Simulation summary

| Compound | Symmetry | System | Method | Remark | Result | experiment |
|---|---|---|---|---|---|---|
| hexagonal Co3Ti2Si | P6_3/mmc | - | DFT-PBEsol | - | D_calc 6.98 g cm⁻³; decomposition energy (negative if stable) -46 meV atom⁻¹; density of states at the Fermi level 0.96 per eV per atom | - |
| orthorhombic La2Si3 | Imm2 | (114) face | DFT-r2SCAN | - | E_surf 0.83 J m-2 | - |
| tetragonal TlInSe2 | I4/mcm | - | r²SCAN+rVV10 | - | rigidity modulus 16 GPa; Young's modulus (Y) 42 GPa | - |
| AgCu2Ga3O6 | P63/mmc | - | DFT-HSE06 | - | mean atomic volume 11.3 A^3/atom | - |
| Ge2NbOF7 | Pc | (10-2) surface | r²SCAN+rVV10 | - | E_surf 0.15 J m-2 | - |
| AgMg2GaS4 | I-42m | (101) surface | DFT-r2SCAN | - | E_surf 0.65 J m-2 | - |
| trigonal CaCsSiTe3 | P-31m | - | r²SCAN+rVV10 | - | net magnetic moment μ 0.00 μB/atom | - |
| tetragonal AlCu2BS4 | I-4 | - | DFT-HSE06 | - | calculated band gap Eg 3.02 eV | - |
| HfOS | P4/nmm | - | HSEsol | - | net magnetic moment μ 0.00 μB/atom | - |
| trigonal Al11Cs3O18 | P-3m1 | - | r²SCAN+rVV10 | - | Wulff-shape surface energy Σγ_hkl A_hkl/ΣA_hkl 0.43 J m-2; relative area of the most exposed facet family in the Wulff construction 78 %; equilibrium morphology flatness 7.49; Wulff shape elongation 1; ECS sphericity 0.51 | - |
| monoclinic Mo2W3O15 | P2_1/m | (001) face | r²SCAN+rVV10 | - | semilocal ionisation potential IP = E_vac − EV 8.79 eV; electron affinity (semilocal DFT) 7.08 eV | - |
| trigonal Cu2B3N3I2 | P321 | - | DFT-r2SCAN | - | mean atomic volume 18.0 A^3/atom | - |
| Be7HgPo8 | C2 | - | DFT-r2SCAN | - | rigidity modulus 29 GPa; Young's modulus (Y) 74 GPa | - |
| orthorhombic BeMg3S4 | Pmn2_1 | - | DFT-r2SCAN | - | effective mass of electrons 0.31 m_e | - |
| Cr4ReB3 | I4/mcm | - | DFT-r2SCAN | - | B0 212 GPa | - |
| triclinic CoFe2B3 | P-1 | - | DFT-r2SCAN | - | mean atomic volume 8.0 A^3/atom | - |
| SmTaO4 | C2/c | - | DFT-r2SCAN | - | ΔEf -3.53 eV/atom | - |
| tetragonal CaO3 | P-42_1m | - | DFT-HSE06 | - | calculated band gap Eg 4.80 eV | - |
| orthorhombic FeAs2 | Pnnm | - | DFT-HSE06 | - | calculated lowest direct bandgap 1.73 eV; calculated Eg (with SOC) 1.31 eV | band gap = 0.2 eV (marcasite, single crystal, electrical resistivity) |
| trigonal La10O10TeSe4 | P-3m1 | - | DFT-r2SCAN | - | calculated band gap Eg 1.55 eV | - |
| monoclinic MnNb3Sb2 | P2_1/m | - | DFT-r2SCAN | the magnetic order is undecided | net magnetic moment μ 0.00 μB/atom | - |
| trigonal SF6 | P-3m1 | (10-10) face | r²SCAN+rVV10 | - | E_surf 0.11 J m-2 | - |
| IrCu2Zn | P4/mmm | (111) surface | DFT-r2SCAN | - | workfunction 4.88 eV | - |
| Ba2BiScO6 | Fm-3m | - | r²SCAN+rVV10 | - | calculated band gap Eg 2.42 eV | - |